Computed values

Task: estimate the TASK result for trigonal ordered Ge₀.₁₂₅Si₀.₈₇₅ in P3m1, No. 156 (-1.5% biaxial strain in (101̄0), no Poisson relaxation).
Answer: calculated smallest direct gap 1.541 eV

Q: What does evGW0@r2SCAN give for hexagonal zinc telluride (ZnTe) in P6₄22, No. 181 (uniaxially strained by -1.6% along [11̄00])?
A: The calculated smallest direct gap is 1.615 eV.
In experiments on unstrained ZnTe (F-43m), the band gap is 2.39 eV (2 K).